C16H16CdO10S (C2): calculated and measured properties

Volume. Measurements give 10.08 Å³/atom (295 K, diffraction). Calculations give 9.55 Å³/atom with r2SCAN+rVV10.